- ordered Sn<sub>0.25</sub>Ge<sub>0.75</sub>S<sub>0.5</sub>Se<sub>0.5</sub> (space group Pm, monoclinic): rev-vdW-DF2 effective mass of electrons 0.24 m0
- ordered Mg<sub>0.5</sub>Zn<sub>0.5</sub>SnO<sub>3</sub> (space group Pm, monoclinic), periodic 2/2 multilayer: DFT-PBEsol formation energy -1.75 eV atom⁻¹
- HgGeSe2, sheet, two layers, parallel, Se over Se: DFT-PBEsol (remark: doubtful: the smearing may have much effect on the result) EA 5.48 eV
- FeNiB<sub>2</sub> (space group Pmc2<sub>1</sub>, orthorhombic): DFT-PBE (remark: doubtful: it includes the strain energy of another functional's geometry) formation energy -0.31 eV atom⁻¹
- Sb2SeTe2, sheet, two layers, parallel, Te over Te: r2SCAN+D3(BJ) theoretical band gap E<sub>g</sub> 0.51 eV
- VSnSe<sub>2</sub>S<sub>2</sub> (space group P2/m, monoclinic), periodic 2/2 multilayer: DFT (r2SCAN) density of states within about 0.4 eV of the Fermi energy 0.470 states/eV per atom, electron spin polarization in an energy window around E<sub>F</sub> 59.00 %, maximum site-projected spin moment 1.316 μ_B
- SbBiSeTe<sub>2</sub>, 2D slab, double layer, interlayer rotation 180°, Te–Te eclipsed across the interface: PBEsol+D3 (remark: doubtful) valence band maximum below the vacuum level 4.90 eV
- HfN (space group P6<sub>3</sub>/mmc, hexagonal): DFT (LDA) density of states within about 0.4 eV of the Fermi energy 0.270 states/eV per atom
- Pt<sub>2</sub>Pd<sub>3</sub> (space group Immm, orthorhombic): DFT (r2SCAN) (remark: doubtful) density of states within about 0.4 eV of the Fermi energy 1.524 states/eV per atom
- SnSb<sub>2</sub>Te<sub>4</sub>, 2D slab: DFT (r2SCAN) valence band maximum below the vacuum level 4.99 eV
- ordered SrSe<sub>0.5</sub>S<sub>0.5</sub> (space group P4/mmm, tetragonal), periodic 1/1 multilayer: DFT-PBE m<sub>h</sub>* (harmonic average over directions) 0.472 m0
- KSnSb (space group P63mc): PET-OMAD-S (machine-learned potential) Voigt–Reuss–Hill shear modulus 12.64 GPa, E<sub>Hill</sub> 31.84 GPa, elastic modulus C<sub>11</sub> 40.21 GPa, elastic modulus C<sub>12</sub> 15.26 GPa, elastic modulus C<sub>13</sub> 13.92 GPa, elastic modulus C<sub>33</sub> 32.85 GPa
- AlGaNAs (space group P3m1, trigonal): PBE+D3+SOC density of states within about 0.4 eV of the Fermi energy 0.109 states/eV per atom
- ordered In<sub>0.75</sub>Al<sub>0.25</sub>P<sub>0.5</sub>Sb<sub>0.5</sub> (space group Pmm2, orthorhombic): PET-OMAD-S (machine-learned potential) volume per atom 28.3 Å^3/atom
- Be2YNbSiGe (space group P-3m1), 2 + 2 superlattice: DFT (r2SCAN) volume per atom 15.2 Å^3/atom
- Mg<sub>2</sub>ZnCdHg<sub>2</sub>Te<sub>6</sub> (space group Pmm2, orthorhombic), periodic 1/1 multilayer: PET-OMAD-S (machine-learned potential) volume per atom 33.0 Å^3/atom
- HfNbSi2C4 (space group P3m1), 1 + 1 superlattice: DFT (LDA) (remark: doubtful: it includes the strain energy of another functional's geometry) formation energy 0.07 eV atom⁻¹
- SnS2, sheet, two layers, turned 180°, S over S: PBE+D3(BJ) EA 5.27 eV
- GaNiZn<sub>2</sub>Sb<sub>2</sub> (space group P-4m2, tetragonal), periodic 2/2 multilayer: DFT (LDA) density of states within about 0.4 eV of the Fermi energy 0.393 states/eV per atom
- In2SeS, sheet, two layers, parallel, Se over S: DFT (LDA) theoretical E<sub>g</sub> (direct) 1.211 eV
- GeScSbSe<sub>4</sub>, 2D slab, double layer, interlayer rotation 180°, Se–Se eclipsed across the interface: PBE+D3(BJ) lattice parameter a 3.865 Å, average nearest-neighbour interatomic distance 2.673 Å, thickness d from the bottommost to the topmost atom 23.29 Å, spacing d between monolayer centers in the bilayer 13.38 Å
- Hf2S2SeTe (space group Cm): rev-vdW-DF2 density of states within about 0.4 eV of the Fermi energy 0.185 states/eV per atom
- CeYCu<sub>4</sub>Si<sub>2</sub>Ge<sub>2</sub> (space group P4mm, tetragonal), periodic 1/1 multilayer: DFT (r2SCAN) theoretical band gap E<sub>g</sub> 0.00 eV
- NbS2, sheet, two layers, turned 180°, S over S: PBE+D3(BJ) lattice parameter a 3.304 Å, average nearest-neighbour interatomic distance 2.467 Å, thickness d from the bottommost to the topmost atom 9.522 Å, spacing d between monolayer centers in the bilayer 6.384 Å
- Li<sub>4</sub>BaNaSi<sub>2</sub> (space group Pmm2, orthorhombic), periodic 1/1 multilayer: PET-MAD-S 1.6 (machine-learned potential) volume per atom 22.4 Å^3/atom
- zinc-blende GaAs: DFT (r2SCAN) Voigt–Reuss–Hill shear modulus 47.70 GPa, E<sub>Hill</sub> 117.3 GPa, elastic modulus C<sub>11</sub> 117.1 GPa, elastic modulus C<sub>12</sub> 49.96 GPa, elastic modulus C<sub>44</sub> 60.35 GPa, isotropic Poisson ratio (VRH) 0.230; vs observed: shear modulus 46.6 GPa, Young's modulus 117 GPa, C11 118.8 GPa (single crystal, 298 K, adiabatic), C12 53.8 GPa (cubic, single crystal), C44 60.4 GPa, Poisson's ratio 0.24
- Cu4CoNiSn2 (space group Amm2), 1 + 1 superlattice: DFT (r2SCAN) (remark: doubtful: it includes the strain energy of another functional's geometry) formation energy 0.06 eV atom⁻¹
- Sc<sub>2</sub>Nb<sub>2</sub>AuAg (space group Cm, monoclinic): DFT-PBEsol density of states within about 0.4 eV of the Fermi energy 0.800 states/eV per atom
- TiWSe<sub>4</sub> (space group P-6m2, hexagonal): DFT (LDA) (remark: doubtful: it includes the strain energy of another functional's geometry) formation energy -0.79 eV atom⁻¹
- Ta<sub>4</sub>NbVN<sub>6</sub> (space group P-6, hexagonal), periodic 1/1 multilayer: DFT-PBEsol formation energy -1.34 eV atom⁻¹
- GaAlAsP (space group Pmm2), 1 + 1 superlattice: MACE-MPA-0+D3(BJ) (machine-learned potential) volume per atom 21.5 Å^3/atom
- InGaS2, sheet, two layers, turned 180°, S over In: PBE+D3(BJ) (remark: doubtful) EA 4.94 eV